First-principles data

CIY (C2/m), free-standing 2D crystal, 1-layer / PBE+D3(BJ) / cleavage energy E_cl 0.28 J/m^2
ordered GeS₀.₅Se₀.₅, free-standing 2D crystal / HSE06 / IP 4.93 eV
CaCl₆Mg₂ (C2/m), free-standing 2D crystal, 1-layer / r²SCAN+D3(BJ) / IP 8.60 eV
WS2 (P63/mmc), sheet, 1 layer / LDA / E_vac − E_CBM 3.98 eV; vs expt.: WS2 (R3m): electron affinity = 3.62 eV (film, 1 layer, inverse photoemission with UPS)
B2 GaCo (Pm-3m), (110) surface, 12.2 Å film / PET-OMat-S (machine-learned potential) / E_surf 1.33 J/m^2
Ta2SiGe (Pmm2), neutral Ta-on-Ge antisite, 32-atom cell, from the pure elements / PBEsol / defect formation enthalpy ΔH_f 0.82 eV
F₈SnTi (Cmmm), free-standing 2D crystal, 1-layer / PBE+D3(BJ) / cleavage energy E_cl 0.28 J/m^2
α-HgNa, cadmium-for-sodium substitution (14-fold site), 12.5% Cd doping / PBE / DOS within ~0.4 eV of E_F 0.384 states/eV per atom